Ba2Ca2Sn2AsP3 (No. 8) was studied in MACE-MPA-0 (machine-learned potential), where its bulk modulus equals 39 GPa.
SrAlO3 (No. 221) was studied in HSE06, where its bulk modulus equals 167 GPa.
Within SevenNet-0 (machine-learned potential), Ba2Mg2Ga (C2/c) is found to have a bulk modulus of 23 GPa.
Within PET-OMat-S (machine-learned potential), Zr6PdIn (No. 139) is found to have a bulk modulus of 95 GPa.
Zr4IrRhCo2 (Amm2) was studied in PBEsol, where its bulk modulus equals 173 GPa.
VCr5Pd2 (P-4m2) was studied in r2SCAN, where its bulk modulus equals 224 GPa.
Within HSE06, Cd3Zn2Te3Se2 (No. 8) is found to have a bulk modulus of 46 GPa.
CoPd2Pt2Ni4 (No. 44) was studied in EAM (force field), where its bulk modulus equals 198 GPa.
PtCo3 (No. 69) was studied in MACE-MPA-0 (machine-learned potential), where its bulk modulus equals 226 GPa.
Cd4HgS4Se (No. 44) was studied in Stillinger-Weber (force field), where its bulk modulus equals 60 GPa.
Within PET-MAD-S 1.6 (machine-learned potential), Sc6Cu5Zn (Cmmm) is found to have a bulk modulus of 81 GPa.
Hf2NiAsP (No. 194) was studied in MACE-MPA-0 (machine-learned potential), where its bulk modulus equals 156 GPa.
In3Ga3P2As4 (No. 6) was studied in PET-OMat-S (machine-learned potential), where its bulk modulus equals 57 GPa.
Within MACE-MPA-0 (machine-learned potential), Co2WSi2 (No. 139) is found to have a bulk modulus of 271 GPa.
Sc3Co2Si4 (No. 12) was studied in MACE-MPA-0 (machine-learned potential), where its bulk modulus equals 125 GPa.
SrCa3Au2P2 (No. 8) was studied in r2SCAN, where its bulk modulus equals 38 GPa.
Al4GaB5P8As2 (No. 8) was studied in MACE-MPA-0 (machine-learned potential), where its bulk modulus equals 92 GPa.
Within PET-OMat-S (machine-learned potential), ZrNbFeCo3 (R3m) is found to have a bulk modulus of 163 GPa.
ScTaCr4 (No. 216) was studied in PET-OMat-S (machine-learned potential), where its bulk modulus equals 192 GPa.
Within SevenNet-0 (machine-learned potential), Fe6BSiGe (No. 174) is found to have a bulk modulus of 170 GPa.
AgAsO2 (C2) was studied in MACE-MPA-0 (machine-learned potential), where its bulk modulus equals 18 GPa.
Sr3Au2In7 (No. 12) was studied in PBEsol, where its bulk modulus equals 50 GPa.
Within PET-OMat-S (machine-learned potential), rock salt PbTe is found to have a bulk modulus of 37 GPa. Measurements on it find a bulk modulus of 39.8 GPa.
Within vdW-DF2, YSc2InC (No. 123) is found to have a bulk modulus of 83 GPa.